First-principles data

Within GGA-PBEsol, ZnS (P3m1) (ε_[1-100] = +1.6%, uniaxial) is found to have a mean atomic volume of 19 Å³/atom. In the lab, unstrained ZnS (P63mc) shows a volume of 19.81 Å³/atom (diffraction). pyrite-type RuTe2 (at p = 6 GPa) was studied in GGA-PBEsol, where its mean atomic volume equals 21 Å³/atom. Measurements on RuTe2 (Pa-3) at ambient pressure find a volume of 21.75 Å³/atom (diffraction). Within GGA-PBEsol, TaNaO3 (R3c) is found to have a total (electronic + ionic) dielectric constant of 138. Experimentally, TaNaO3 (Pnma) has a static permittivity of 113.8 (polycrystal, microwave measurement at 3.52 GHz). Within MACE-MPA-0+D3(BJ) (machine-learned potential), MgCaOS (Cm) is found to have an E_form of -2.3 eV per atom. TiSrN2 (P4/nmm) (at p = 5 GPa) was studied in GGA-PBEsol, where its volume strain εV equals -3.511 %. Within GGA-PBEsol, In2Na2GeS6 (Cc) (ε_[001] = -0.8%, uniaxial) is found to have an energy relative to the unstrained structure of 0.229 meV/atom and a uniaxial stress σ (positive in tension) of -0.273 GPa. Within PET-OMAD-S (machine-learned potential), B2 RuSc (+1% equibiaxial strain in (111)) is found to have an energy relative to the unstrained structure of 1.673 meV/atom and an average in-plane stress (tensile positive) of 1.711 GPa. Within RPBE, ordered Ba0.5Sr0.5Hf0.5Ti0.5O3 (F-43m) (-2.4% equibiaxial strain in (001)) is found to have a theoretical band-gap energy of 2.5 eV. Al2GeSiO7 (Cm) ((001) biaxial strain, ε∥ = +1%, ε⊥ = 0) was studied in GGA-PBE, where its mean nearest-neighbour distance equals 1.718 Å, its minimum first-shell distance around Si equals 1.602 Å and its maximum first-shell bond length around silicon equals 1.708 Å. Within AM05, Ga2PdLi (Pm-3m) (remark: doubtful: it includes the strain energy of another functional's geometry) is found to have an E_form of -0.5 eV per atom. Within PET-OMat-S (machine-learned potential), LaBiAl2O6 (P4/mmm) is found to have a C44 of 143.2 GPa, a polycrystalline Poisson's ratio ν (Hill average) of 0.238, a speed of sound (longitudinal, polycrystalline) of 6.831 km s⁻¹, an isotropic aggregate VS of 4.007 km s⁻¹ and a ΘD (elastic) of 595.4 K. ordered VSn0.5Ge0.5H (Pmm2) was studied in GGA-PBE, where its mean atomic volume equals 12 Å³/atom. Within GGA-PBE, Cu2PtCo (Cmmm) is found to have a magnetization M of 0.5 μB/atom. NbFeBa2O6 (Fm-3m) was studied in DFT-LDA, where its magnetization M equals 0.5 μB/atom. Within GGA-PBEsol, Al5NP3As (Imm2) (remark: doubtful) is found to have a reciprocal of the direction-averaged inverse hole effective mass of 0.339 m_0. Within GGA-PBE, MoTi3 (Fm-3m) is found to have a lowest Γ-point phonon frequency excluding acoustic modes (imaginary reported as negative) of 102.2 cm⁻¹. Within rVV10, ordered PbS0.5Te0.25Se0.25 (Pm) is found to have a lowest Γ-point phonon frequency excluding acoustic modes (imaginary reported as negative) of 21.56 cm⁻¹. Li3Ge (Fm-3m) was studied in r2SCAN meta-GGA, where its lowest Γ-point phonon frequency excluding acoustic modes (imaginary reported as negative) equals 218.8 cm⁻¹. Within PET-OMAD-S+D3(BJ) (machine-learned potential), ordered In0.75Ga0.25Se0.75S0.25 (P3m1) is found to have a lowest Γ-point phonon frequency excluding acoustic modes (imaginary reported as negative) of 21.96 cm⁻¹. Within GGA-PBE, ordered NaTa0.5Nb0.5O3 (P4/m) (+2% equibiaxial strain in (001)) is found to have a mean atomic volume of 13 Å³/atom. ZnO (P4_2/mnm) (ε_[100] = -2.25%, uniaxial) was studied in vdW-DF2 (remark: without LO-TO splitting), where its highest phonon wavenumber at q = 0 (without LO–TO splitting) equals 541 cm⁻¹. Experimentally, unstrained ZnO (P63mc) has a highest zone-centre phonon of 551.7 cm⁻¹ (single crystal, 10 K, inelastic neutron scattering). ordered Sn0.5Si2.5Ge2C (Cm) was studied in GFN1-xTB (tight binding), where its lowest Γ-point phonon frequency excluding acoustic modes (imaginary reported as negative) equals 67.04 cm⁻¹. Within DFT-LDA, Ga2HgS4 (P-42m) (remark: doubtful) is found to have a reciprocal of the direction-averaged inverse hole effective mass of 0.882 m_0. ordered In0.5Al0.5BN2 (P3m1) was studied in DFT-LDA, where its CBM effective mass equals 0.58 m_0.